Simulation summary

[r2SCAN meta-GGA] Ti3O4 (space group I4/mmm): volume per atom = 10 Å³/atom
[phonons alone in r²SCAN, at 300 K] intermetallic Zr₂TcRu (space group Fm3̄m, No. 225): electron mean free path λ at 300 K (r2SCAN) = 25.3 nm
[r2SCAN meta-GGA] intermetallic MgTa₃Fe₈ (space group P3m1, No. 156): magnetic moment = 1.3 μB/atom
[r2SCAN meta-GGA] hexagonal La₂O₂S (space group P3̄m1, No. 164): ΔEf = -3.5 eV/atom [lab value: formation enthalpy = -1724 kJ/mol (powder, average of compiled experimental values)]
[r2SCAN meta-GGA] BaCu2S2 (space group Pnma): density = 5.67 g/cc, energy relative to the most stable decomposition products = 9 meV atom⁻¹, E_coh = 4.27 eV/atom
[r²SCAN, from the optical spectrum] Y₂Mo₂O₇ pyrochlore: conduction-electron plasma energy = 1.50 eV
[r2SCAN meta-GGA] rocksaline MgMoN₂: ΔEf = -1.1 eV/atom
[HSE06 hybrid DFT] ordered Mg₀.₂₅Zn₀.₇₅Te (space group I4̄2m, No. 121): Δn at 248 nm (HSE06 bands) = 0.023, refractive index n at 248 nm from the HSE06 band structure = 3.65
[r²SCAN+rVV10] lithium barium telluride (Li₂BaTe₂) (space group I4/mmm, No. 139): ΔEf = -1.5 eV/atom
[r²SCAN+rVV10] TlCaAsO4·6H2O (space group Pmn21): magnetic moment = 0.0 μB/atom
[r2SCAN meta-GGA] Li3Ni4Cu (space group Pmna): volume per atom = 11 Å³/atom
[r2SCAN meta-GGA] intermetallic MnCo₂Ga₃ (space group P4/mmm, No. 123), (110) facet: work function = 4.7 eV
[HSE06 hybrid DFT] Ga3 O14 Si2 Sr3 Ta1 (space group P321, No. 150), temperature: 300: κL along c at 300 K (HSE06, phonon BTE) = 2.01 W m⁻¹ K⁻¹
[PBEsol, with HSE06's band energies] indium aluminum telluride (InAlTe₃) (space group Cc, No. 9): electron momentum relaxation time = 17 fs, μn from full matrix elements, maximum over axes = 93 cm² V⁻¹ s⁻¹, n-type Seebeck coefficient magnitude predicted by that model for 10¹⁸ carriers/cm³ = 450 μV/K, electron density-of-states effective mass (HSE06) = 1.01 m0, acoustic-phonon contribution to the hole resistivity, to the nearest 5% = 5 %, hole transport lifetime τtr = 28 fs
[r2SCAN meta-GGA] neodymium cobalt telluride (Nd₅CoTe₂) (space group Pbam, No. 55): shear modulus = 26 GPa, E = 67 GPa
[phonons alone in r²SCAN, at 300 K] Hf2Ti2C3 (space group C2/m): electron mean free path λ at 300 K (r2SCAN) = 8.8 nm
[Boltzmann equation in r²SCAN+U] dysprosium magnesium rhenium oxide (Dy₂MgReO₆) (space group P2₁/c, No. 14), temperature: 300: κ_lat anisotropy ratio (max/min) at 300 K from BTE calculations using r2SCAN with a Hubbard U correction = 1.14, r2SCAN+U average phonon linewidth-to-frequency ratio at 300 K = 2.2 %, fraction of the lattice thermal conductivity from wave-like tunneling at 300 K in r2SCAN with a Hubbard U correction = 7.19 %
[DD-RSH-CAM with spin-orbit coupling] ordered MgTe₀.₇₅Se₀.₂₅ (space group P4̄m2, No. 115): computed band gap = 3.4 eV
[r2SCAN meta-GGA] zirconium tin carbide (Zr₃SnC) (space group Cmcm, No. 63), (021) facet: surface energy per unit area = 1.9 J/m^2
[r²SCAN+U] lanthanum nickel titanium oxide (La₂NiTiO₆) (space group P2₁/m, No. 11): density = 6.51 g/cc, energy relative to the most stable decomposition products = 16 meV atom⁻¹
[r2SCAN meta-GGA] Hf4CuSi4 (space group C2/m): shear modulus = 103 GPa, E = 255 GPa
[r²SCAN+rVV10] N2 O1 S3 (space group Cc, No. 9), (110) facet: surface energy per unit area = 0.2 J/m^2
[r²SCAN+rVV10] intermetallic ZrTi₂Bi (space group Cmcm, No. 63): width of the photon-energy range with indefinite permittivity = 0.00 eV, chroma C* = 3, CIELAB lightness = 77.2, a* (CIE 1976 L*a*b*) = 1, yellowness (b*) = 3, lowest of the three principal plasma energies = 1.63 eV
[r²SCAN+rVV10] intermetallic Na₇Cd₂ (space group P3̄m1, No. 164), (011̄1) facet: surface energy per unit area = 0.3 J/m^2